DFT results

| formula | space group | system | method | remark | result | measured |
|---|---|---|---|---|---|---|
| HfTa3O8 | I4/mmm | - | GGA-PBE | - | computed E_gap 0.00 eV | - |
| rhombohedral Ga4C | R-3m | neutral C monovacancy (2-fold site), 30-atom supercell | GGA-PBE | - | mean density of states in a window of roughly ±0.4 eV centred on EF 0.307 states/eV per atom | - |
| trigonal Al5GaN6(10-10) surface | P31m | 14.1 Å thick film | GGA-PBEsol | - | average nearest-neighbour interatomic distance 1.866 angstrom; film thickness measured between the outermost atomic centers 12.62 angstrom; minimum nearest-neighbour distance 1.789 angstrom | - |
| GeSb2Se4 | R3m | sheet, 2 layers | r²SCAN | doubtful | work function 5.79 eV | - |
| monoclinic Ga2AlInAs2BiSb | Pm | - | PET-MAD-S 1.6 (machine-learned potential) | - | modulus of rigidity (Hill average) 29.38 GPa; aggregate Young's modulus Y (VRH) 74.25 GPa; highest phonon frequency at q = 0 for the cell used in the calculation 315.9 1/cm; ΔH_mix relative to Ga2AlInAs2Sb2 (Pm) and Ga2AlInAs2Bi2 (Pm) 3.967 meV per atom; isotropic Poisson ratio (VRH) 0.264; speed of sound (longitudinal, polycrystalline) 4.019 km s⁻¹ | - |
| Ga5AlAs6 | P3m1 | neutral Ga vacancy (site 2 of 5), 36-atom cell | GGA-PBE | doubtful: the moment doesn't fit the electron count, so bands are partly filled on this k-mesh | computed E_LUMO − E_HOMO 0.000 eV | - |
| α-cristobalite SiO2(001) surface | P41212 | 8.9 Å thick film | RPBE | doubtful: it includes the strain energy of another functional's geometry | γ_surf 1.81 J/m2 | SiO2 (phase not stated): mean surface energy = 0.287 J/m² (surface free energy in vacuo) |
| Zn3SSeTe | Cm | (010) surface, 6.1 Å film | GGA-PBE | - | computed E_gap 1.99 eV | - |
| trigonal CdSiCTe(11-20) surface | P3m1 | 3.9 Å thick film | GGA-PBEsol | - | conduction band minimum below the vacuum level 3.84 eV | - |
| wurtzite InSb(10-10) surface | - | 8.1 Å thick film | WC | - | conduction band minimum below the vacuum level 3.91 eV | InSb (cubic, F-43m): electron affinity = 4.59 eV |
| ilmenite-type MnNiO3(0001) surface | - | 13.7 Å thick film | GGA-PBE | not the ground state; doubtful | average nearest-neighbour interatomic distance 1.911 angstrom; film thickness measured between the outermost atomic centers 12.09 angstrom; minimum nearest-neighbour distance 1.842 angstrom | - |
| ZrPI | P3m1 | - | DFT-LDA | - | hole conductivity effective mass (directional harmonic mean) 0.746 m_e; modulus of rigidity (Hill average) 25.20 GPa; aggregate Young's modulus Y (VRH) 60.78 GPa; elastic stiffness constant C11 99.93 GPa; elastic stiffness constant C12 22.21 GPa | - |
| PdPt | - | (101)-cut slab, approx. thickness: 11 Å, orientation: {111} (parent cubic basis), substitution: Rh for outermost Pd | GGA-PBE | - | magnetic moment per atom 0.37 μB per atom | - |
| GaAl3As4 | Amm2 | - | GGA-PBE | - | computed largest energy gap near the Fermi level 1.143 eV; computed E_LUMO − E_HOMO 1.143 eV | Ga0.25Al0.75As (alloy, F-43m): band gap = 2.0 eV (300 K, indirect, Schottky barrier photoresponse) |
| orthorhombic NbW2Si6 | C222 | neutral Si monovacancy (next to 3 Nb, 5 Si and 2 W), 36-atom supercell | GGA-PBEsol | - | mean density of states in a window of roughly ±0.4 eV centred on EF 0.337 states/eV per atom | - |
| CaF2-type CoSi2(110) surface | - | 3.8 Å thick film | GGA-PBE | - | work function 4.78 eV | CoSi2 (Fm-3m): work function = 4.4 eV |
| 4H-SnS2 | P63mc | free-standing 2D crystal, 3-layer stack | PBE+D3 | - | computed E_gap 1.35 eV | bulk SnS2 (4-layer polytype, P63mc): band gap = 2.22 eV (optical absorption) |
| orthorhombic TiTaGe2Si2 | F222 | - | r²SCAN | - | a-axis lattice constant 4.903 angstrom; unit cell dimension b 8.510 angstrom; unit-cell parameter c 8.674 angstrom; mass per unit volume 7.895 g/cm^3; average nearest-neighbour interatomic distance 2.572 angstrom; average nearest-neighbor distance around Ta (CN = 10) 2.750 angstrom | - |
| CaCH2O3Cl | C2/m | neutral Li interstitial, 32-atom cell, from the pure elements | DFT-LDA | doubtful: it includes the strain energy of another functional's geometry | ΔEf -0.57 eV | - |
| Pb6Zr3Ti3O16Cl2 | Cm | middle pair | GGA-PBEsol | - | net spin magnetisation per cell 1.966 Bohr magnetons; maximum site-projected spin moment 0.525 Bohr magnetons; pair interaction energy E_int (negative values indicate attraction) -0.976 eV | - |
| ZrTi3Nb2N6 | P4/mmm | - | DFT-LDA | - | mean density of states in a window of roughly ±0.4 eV centred on EF 0.415 states/eV per atom | - |
| MoSeTe | P-6m2 | Bi substituting for Mo (next to 6 Te), 1 in 8 | PBE+D3(BJ) | - | a-axis lattice constant 3.371 angstrom; unit-cell parameter c 13.89 angstrom; average of the 6 shortest interatomic distances from the doping site 3.058 angstrom; change in cell volume per atom 4.999 % | - |
| CdCl2-type MnCl2 | - | - | DFT-LDA | not the ground state | maximum site-projected spin moment 4.325 Bohr magnetons | - |
| Zr3TiN2 | Amm2 | (010) surface, 15.4 Å film | GGA-PBE | - | γ_surf 2.14 J/m2 | - |
| monoclinic BaSrO2 | C2/m | neutral O monovacancy, -3.6% biaxial strain in the (11-20) plane (cubic {110}), 36-atom supercell, referenced to the pure elements | SevenNet-l3i5 (machine-learned potential) | - | ΔEf 5.36 eV | - |
| PbGeSi14 | P-42m | neutral Cu interstitial, 32-atom cell | SCAN | - | computed E_LUMO − E_HOMO 0.000 eV | - |
| monoclinic Sb4SeS3I4 | Pm | - | PBE+D3 | - | hole conductivity effective mass (directional harmonic mean) 0.732 m_e; ΔH_mix relative to SbSeI (Pnma) and SbSI (Pnma) 1.912 meV per atom | - |
| Pb | - | (0001) film, about 12 Å thick, with Ge for the outermost Pb | MS2 | - | work function 4.78 eV | - |
| rhombohedral SiTiN2(11-20) surface | R-3m | 8.3 Å thick film | GGA-PBE | - | average nearest-neighbour interatomic distance 1.939 angstrom; film thickness measured between the outermost atomic centers 7.064 angstrom; minimum nearest-neighbour distance 1.835 angstrom | - |
| monoclinic Y2AlSi2 | C2/m | Ga incorporated on the Si sublattice, 1/14 substitution | GGA-PBE | - | mean density of states in a window of roughly ±0.4 eV centred on EF 0.469 states/eV per atom | - |
| orthorhombic Ta2O5(010) surface | Cmmm | 13.0 Å thick film | GGA-PBEsol | - | VBM depth below vacuum 5.64 eV | - |
| orthorhombic TiB | Pnma | Hf incorporated on the Ti sublattice, 12.5% Hf substitution | optB88-vdW | - | mean density of states in a window of roughly ±0.4 eV centred on EF 0.539 states/eV per atom | - |